{"compound": "Mg₂Cd₃ZnS₆", "space_group": "P3m1", "method": "HSE12s", "calculated largest spacing between adjacent energy levels near the Fermi level [eV]": 2.811, "calculated energy gap between occupied and unoccupied states [eV]": 2.811}
{"compound": "Ag₄Al₃", "space_group": "Immm", "method": "r²SCAN", "calculated band gap E_g [eV]": 0.00}
{"compound": "BiGaSe₃", "space_group": "P2₁/m", "system": "(010) slab, thickness t = 7.8 Å", "method": "r²SCAN", "remark": "doubtful: the cells may differ in a second way, such as a distortion that only some of them made, so their differences needn't come from the stated change", "VBM depth below vacuum [eV]": 5.55}
{"compound": "YWO4", "space_group": "C2/c", "system": "(010) surface, 10.9 Å film", "method": "HISS", "VBM depth below vacuum [eV]": 3.58}
{"compound": "Sc₆AlN₇", "space_group": "C2/m", "system": "neutral vacant Sc site (Va_{Sc}) (site 3 of 3), calculated in a cell of 42 atoms", "method": "r²SCAN", "average outward movement of the atoms coordinating the defect site [angstrom]": 0.150, "maximum host-atom displacement Δr_max [angstrom]": 0.217}
{"compound": "Hf₅N₄", "space_group": "I4/m", "system": "(100) slab, thickness t = 7.1 Å", "method": "r²SCAN", "mean nearest-neighbour distance [angstrom]": 2.134, "extent of the slab's atomic coordinates along the surface normal [angstrom]": 6.331, "minimum distance between any two atoms [angstrom]": 2.067}
{"compound": "Cs₂UBr₆", "space_group": "Fm3̄m", "method": "GGA-PBEsol", "volume per atom [Å³/atom]": 37.0}
{"compound": "RaCoO6At", "space_group": "P312", "method": "PET-MAD-S 1.6 (machine-learned potential)", "volume per atom [Å³/atom]": 15.4}
{"compound": "MgTiZn", "space_group": "P4/nmm", "system": "Ca substituting for Mg, 1 in 8", "method": "HSE06", "ΔE_sub [eV]": 0.35}
{"compound": "ZrIrP", "space_group": "Pnma", "system": "Te substituting for P, 1 in 8", "method": "HSE06", "ΔE_sub [eV]": 2.89}
{"compound": "AgHg₂BSe₄", "space_group": "I4̄", "system": "K on the Ag site (K_{Ag}), 1/4 substitution", "method": "r2SCAN+D3(BJ)", "remark": "doubtful: it includes the strain energy of another functional's geometry", "ΔE_sub [eV]": -0.97}
{"compound": "B4PAs2Sb", "space_group": "R3m", "system": "neutral Sb-on-P antisite, 32-atom cell", "method": "HSEsol", "calculated largest spacing between adjacent energy levels near the Fermi level [eV]": 1.158, "calculated energy gap between occupied and unoccupied states [eV]": 1.158}
{"compound": "YGaI₂Cl₂", "space_group": "P1̄", "method": "DD-r2SCANH", "calculated band gap E_g [eV]": 3.44}
{"compound": "V₃TaNb₂C₆", "space_group": "P1̄", "system": "W on the Nb site (W_{Nb}), 1/4 substitution", "method": "EV93", "density of electronic states g(E) within roughly 0.4 eV on either side of the Fermi level [states/eV per atom]": 0.441}
{"compound": "V₂Mn₃CoSi₂", "space_group": "R3m", "system": "(112̄0) slab, thickness t = 7.9 Å", "method": "GGA-PBEsol", "remark": "doubtful", "workfunction [eV]": 4.72}
{"compound": "TiTaNbIr", "space_group": "F-43m", "system": "neutral Nb-on-Ta antisite, 32-atom cell", "method": "GGA-PBEsol", "density of electronic states g(E) within roughly 0.4 eV on either side of the Fermi level [states/eV per atom]": 0.770}
{"compound": "NiB₂O₄", "space_group": "C2/c", "system": "Br on the O site (Br_{O}) (site 1 of 2), x_Br = 12.5%", "method": "HSE06", "remark": "not the ground state", "calculated largest spacing between adjacent energy levels near the Fermi level [eV]": 2.958, "calculated energy gap between occupied and unoccupied states [eV]": 2.958, "total spin moment per cell [μB]": 3, "maximum spin magnetic moment on a single atom [μB]": 1.436}
{"compound": "TiRhCuSn", "space_group": "F4̄3m", "system": "neutral Ti antisite on the Cu site (Ti_{Cu}), supercell size: 32 atoms, reference: pure elements", "method": "vdW-DF-C09", "remark": "doubtful: it includes the strain energy of another functional's geometry", "formation enthalpy [eV]": -0.34}
{"compound": "NaInSi₂O₆", "space_group": "C2/c", "system": "(001) slab, thickness t = 7.7 Å", "method": "HSE06", "calculated band gap E_g [eV]": 2.79}
{"compound": "Au", "space_group": "R3̄m", "system": "(0001) slab, thickness t = 4.8 Å", "experiment": "bulk Au (Fm-3m): band gap 0 eV (a metal, no gap)", "method": "GGA-PBEsol", "calculated band gap E_g [eV]": 0.00}
{"compound": "Pd₃S", "space_group": "Cmcm", "method": "optB88-vdW", "density of electronic states g(E) within roughly 0.4 eV on either side of the Fermi level [states/eV per atom]": 0.571}
{"compound": "PtPd₅", "space_group": "P6̄m2", "system": "(112̄0) slab, thickness t = 5.4 Å", "method": "GGA-PBEsol", "density of electronic states g(E) within roughly 0.2 eV on either side of the Fermi level [states/eV per atom]": 2.178}
{"compound": "Hg₃As₂Cl₂", "space_group": "P1̄", "system": "Br on the Cl site (Br_{Cl}), 1/10 substitution", "method": "rVV10", "ΔE_sub [eV]": 0.14}
{"compound": "Sr₂MgS₃", "space_group": "P3̄m1", "system": "neutral Cu interstitial (Cuᵢ), calculated in a cell of 24 atoms", "method": "HSE06", "remark": "doubtful", "total spin moment per cell [μB]": 0.000, "maximum spin magnetic moment on a single atom [μB]": 0.000}